First-principles data

crystal  space group  system  observed  functional  result
Pt6AuSb  Fm-3m  -  -  DFT (PBEsol)  lowest optical-branch frequency at the BZ center (negative for an imaginary mode) 25.83 cm⁻¹
Li2SiSe2S  Cc, #9  -  -  hybrid DFT (HSE06)  calculated VBM–CBM gap 3.81 eV
ordered In0.5Ga0.5S0.5Se0.5  R3m, #160  -  -  r²SCAN+D3(BJ)  mean atomic volume 25.2 A^3/atom
cinnabar (mercury sulfide)  -  (10-10) in-plane biaxial strain of -3%  unstrained HgS (P3221): volume 23.55 Å³/atom (diffraction)  r²SCAN+D3(BJ)  mean atomic volume 23.4 A^3/atom
C54 TiGe2  Fddd  +2% biaxial strain in the (100) plane, other dimensions held  -  DFT (r2SCAN)  mean NN distance 2.658 Å; minimum first-shell coordination distance d_min of Ti 2.658 Å; longest Ti bond length in the first coordination shell 2.925 Å
GaGeS  C2/m, #12  -  -  DFT-LDA  mean atomic volume 21.6 A^3/atom
Li2PtH6 (lithium hexahydridoplatinate(IV))  Fm-3m, #225  (001) in-plane biaxial strain of +3.6%  -  DFT (PBEsol)  mean atomic volume 8.4 A^3/atom
NiGa2S4 (nickel gallium sulfide)  C2/m, #12  -  -  HSE12  highest spin moment of any atom 1.574 μB
BeCdHg3S5  R3m  -  -  SevenNet-l3i5+D3(BJ) (machine-learned potential)  bulk modulus B 61 GPa
MgZnSe2  R3m  -1.2% biaxial strain in the (0001) plane  -  evGW0@r²SCAN  calculated VBM–CBM gap 3.39 eV
VNbTa10  C2/m, #12  -  -  DFT (PBEsol)  DOS near EF (about ±0.4 eV) 1.358 states/eV per atom; G_VRH 62.82 GPa; VRH-averaged elastic modulus E 170.9 GPa; ν (Hill average) 0.361; longitudinal wave speed cL in a polycrystal 4.290 km/s; transverse elastic wave velocity in the polycrystal 2.003 km/s
Cu2PtNiSr4P4  Imm2, #44  (001) in-plane biaxial strain of +2%  -  DFT (PBEsol)  calculated VBM–CBM gap 0.00 eV